Calculations on the (11-20) surface of ordered Mg0.5Cd0.5Te in P3m1, trigonal (thickness t = 4.6 Å) with WC yield an ionization energy of 5.75 eV. With PBE0@PBE, we obtain for a two-dimensional (2D) nanosheet of BaSr3F4I4 (remark: doubtful) an ionization energy of 7.87 eV. Calculations on a (001)-oriented film of SiO2 (thickness ≈ 7 Å, S substituted for the outermost O) with PBE+D3 yield an ionization energy of 7.06 eV. Calculations on a sheet of Ga2TeSe in R3m (2 layers) with LDA (remark: doubtful) yield an ionization energy of 4.94 eV. With PBE, we obtain for the (001) surface of orthorhombic LaInO3 in Pnma (5.8 Å film) an ionization energy of 4.90 eV. Calculations on the (0 0 1) surface of AlTaO4 in P2/c, monoclinic (thickness t = 9.8 Å) with HSE06@PBE yield an ionization energy of 7.99 eV. With PBE+D3(BJ), we obtain for a sheet of SnSiS2Se2 in Pm (1 layer) (remark: doubtful) an ionization energy of 5.63 eV. Experiment gives CdTe (F-43m) an ionisation energy of 5.72 eV. Calculations on the (11-20) surface of wurtzite CdTe (thickness t = 11.5 Å) with HSE06@PBE yield an ionization energy of 5.75 eV. Calculations on the (001) surface of Cd2P3I in C2/c (11.1 Å film) with revPBE (remark: doubtful: a missing or small moment may come from starting with too little spin, or none) yield an ionization energy of 4.85 eV. Calculations on the (11-20) surface of Li2HfF6 in P-31m (5.0 Å film) with PBE yield an ionization energy of 8.54 eV. With HSE06, we obtain for the (11-20) surface of ordered Cd0.5Hg0.5Te in R3m, rhombohedral (thickness t = 9.2 Å) an ionization energy of 5.52 eV. With PBE0@PBE, we obtain for a two-dimensional (2D) nanosheet of BiSbSeTe2 in R3m, rhombohedral (2L) (remark: doubtful) an ionization energy of 4.95 eV. With PBE, we obtain for the (11-20) surface of CdHgSSe in R3m, rhombohedral (thickness t = 8.6 Å) an ionization energy of 5.67 eV. Calculations on the (1 0 0) surface of ZrO2 in P4_2/nmc, tetragonal (thickness t = 5.3 Å) with PBE yield an ionization energy of 4.51 eV. Experiment gives WS2 (R3m) an ionisation energy of 5.74 eV (film, 1 layer). Calculations on a two-dimensional (2D) nanosheet of 3R-WS2 (2L) with PBE+D3(BJ) (remark: doubtful) yield an ionization energy of 5.19 eV. Calculations on the (0 0 1) surface of ordered Ge0.5Si0.5O2 in P2_1, monoclinic (thickness t = 7.0 Å) with PW91 yield an ionization energy of 7.99 eV. In the lab, CsI (Pm-3m) shows an ionisation energy of 6.45 eV (photoelectric threshold). Calculations on the (0 0 1) surface of NaCl-type CsI (thickness t = 11.7 Å) with HSE06+D3(BJ) yield an ionization energy of 6.12 eV. Calculations on a two-dimensional (2D) nanosheet of SnSb2Te4 with PBE yield an ionization energy of 4.95 eV. In the lab, CsCl (Pm-3m) shows an ionisation energy of 7.71 eV (photoelectric threshold). Calculations on the (1 1 0) surface of α-CsCl in Pm-3m, cubic (thickness t = 8.6 Å) with revTPSS yield an ionization energy of 5.45 eV. Calculations on the (0 1 0) surface of ordered Hf0.5Zr0.5O2 in Pc, monoclinic (thickness t = 10.1 Å) with PBEsol yield an ionization energy of 7.10 eV. With PBEsol, we obtain for the (0 0 1) surface of zabuyelite (Li2CO3) in C2/c, monoclinic (thickness t = 11.5 Å) an ionization energy of 5.90 eV. With LDA, we obtain for a two-dimensional (2D) nanosheet of MnBi2Te4 in R-3m, rhombohedral (2L) an ionization energy of 4.73 eV. With PBE+D3(BJ), we obtain for a two-dimensional (2D) nanosheet of ordered In0.5Ga0.5Se in Cm, monoclinic (1L nanosheet) (remark: doubtful) an ionization energy of 5.84 eV. Calculations on a two-dimensional (2D) nanosheet of Sn2PtSSe5 in Cm, monoclinic (2L) with r2SCAN (remark: doubtful) yield an ionization energy of 6.00 eV. Calculations on a sheet of CdCl2-type CoCl2 in R-3m (4 layers) with PBEsol0 yield an ionization energy of 8.62 eV. With LDA, we obtain for a sheet of Al2SeS in R3m (1 layer) an ionization energy of 6.06 eV. As measured, AlN (P63mc) has an ionisation energy of 9.5 eV (air-exposed epitaxial film, unchanged after sputter and anneal, synchrotron ARUPS). Calculations on the (10-10) surface of AlN (thickness t = 16.2 Å) with PBEsol+D3 yield an ionization energy of 5.69 eV. Calculations on the (11-20) surface of Zn5S3Se2 in R3m (7.7 Å film) with PBEsol yield an ionization energy of 5.98 eV. With PBEsol, we obtain for the (0 1 0) surface of ordered GeS0.5Te0.5 in Cm, monoclinic (thickness t = 8.1 Å) an ionization energy of 4.92 eV. With r2SCAN, we obtain for the (1 1 0) surface of Cs2PdF6 in Fm-3m, cubic (thickness t = 6.3 Å) an ionization energy of 7.54 eV. With r2SCAN, we obtain for a two-dimensional (2D) nanosheet of Sn2RhVTe6 an ionization energy of 5.02 eV. Calculations on a two-dimensional (2D) nanosheet of SnBiSbSe4 in R3m, rhombohedral (2L) with PBE0 (remark: doubtful) yield an ionization energy of 5.87 eV.